At the TM level, TiCo5Pt4 (P4/mmm, #123) shows a theoretical bandgap energy of 0.00 eV.
At the DFT-LDA level, C4H2N10O7 (Pc, #7) (at 1.5 gigapascals) shows a theoretical bandgap energy of 2.05 eV.
At the HSEsol level, Pt2NiPdGe2 (P-4m2, #115) shows a theoretical bandgap energy of 0.00 eV.
According to GGA-PBEsol, Sc2FeGa4Sn2 (I4/mmm, #139) (+1.5% (001) biaxial strain) has a theoretical bandgap energy of 0.00 eV.
According to HSE, ZrRhAs (P4/nmm, #129) has a theoretical bandgap energy of 0.00 eV.
At the SCAN level, W4BC (P2/c) shows a theoretical bandgap energy of 0.00 eV.
At the optB88-vdW level, TiSiGe (P2/c) (-4.5% biaxial strain in the (010) plane, other dimensions held) shows a theoretical bandgap energy of 0.00 eV.
According to DFT-LDA, ZrRu2N (P4/nmm, #129) (in the unit cell of ZrNb2N) has a theoretical bandgap energy of 0.00 eV.
At the r²SCAN level, Re2SSeTe2 (P3m1) shows a theoretical bandgap energy of 0.00 eV.
At the HSEsol level, CoCl3 (R-3, #148) shows a theoretical bandgap energy of 3.29 eV.
At the HSE level, CaTiSe3 (Pm-3m, #221) shows a theoretical bandgap energy of 0.00 eV.
At the M06-SX level, BaPbAu2As2 (P-3m1, #164) shows a theoretical bandgap energy of 0.00 eV.
According to HSE, Cu2GeTe3 (Imm2) (+0.5% uniaxial strain along [001]) has a theoretical bandgap energy of 0.00 eV.
When unstrained CsCuBr3 (orthorhombic, face-sharing octahedral dimers, C2221) is measured, the band gap is 1.8 eV (powder, 300 K, diffuse reflectance UV-Vis). According to HSE, CsCuBr3 (I4/mmm, #139) (+1.6% uniaxial deformation along [001]) has a theoretical bandgap energy of 0.73 eV.
At the BEEF-vdW level, HfTiAg10 (I4/mmm) (-0.5% uniaxial strain along [001]) shows a theoretical bandgap energy of 0.00 eV.
According to HSE, Cd4Hg4Se7Te (Pmm2, #25) has a theoretical bandgap energy of 0.46 eV.
At the DFT-LDA level, Ba8InN4 (R-3m) shows a theoretical bandgap energy of 0.00 eV.
According to HSE, TiNbN2 (P4/mmm, #123) has a theoretical bandgap energy of 0.00 eV.
According to B1WC, CaMgSn2O6 (Pmn21, #31) has a theoretical bandgap energy of 3.82 eV.
At the HSE level, Sr2Sc2Se5 (Ima2) shows a theoretical bandgap energy of 2.23 eV.
At the r²SCAN level, Sn3Pb2Si (P3m1) (on the lattice of Sn3Ge2Si) shows a theoretical bandgap energy of 0.00 eV.
At the SOGGA level, PbPt2S3Se3 (Cm, #8) shows a theoretical bandgap energy of 0.00 eV.
According to DFT-LDA, Ca2ZrS2Se2 (I4/mmm, #139) (at 3 gigapascals) has a theoretical bandgap energy of 0.00 eV.
According to r²SCAN, RhGa (P213, #198) (+2% (001) biaxial strain, out-of-plane dimension fixed) has a theoretical bandgap energy of 0.00 eV.
According to GGA-PBEsol, Lu2Sn2O7 (Fd-3m) (at 4 GPa) has a theoretical bandgap energy of 2.80 eV.
According to HSE, PbSnMgTe3 (Imm2, #44) (+3% (100) biaxial strain, out-of-plane dimension fixed) has a theoretical bandgap energy of 0.46 eV.
According to rev-vdW-DF2, Pb5CdSe3Te3 (P3m1, #156) has a theoretical bandgap energy of 0.56 eV.
At the vdW-DF3-opt2 level, TiCoSi (Pnma, #62) (+2% [100] uniaxial strain, lateral dimensions fixed) shows a theoretical bandgap energy of 0.00 eV.
At the r2SCAN-L level, TaNb6WC4 (P3m1, #156) (-1% (0001) biaxial strain) shows a theoretical bandgap energy of 0.00 eV.
In experiments on CuAl0.5Ga0.5Se2 (alloy), the band gap is 2.21 eV (single crystal, 10 K, from A exciton series, wavelength-modulated reflectivity). At the r2SCANh level, Cu2GaAlSe4 (Aem2, #39) shows a theoretical bandgap energy of 0.73 eV.
At the HSE06+D3 level, SiSSe (Pmm2) shows a theoretical bandgap energy of 1.55 eV.
At the GW (G0W0 from r2SCAN) level, HAlS2 (Pmn21, #31) shows a theoretical bandgap energy of 3.43 eV.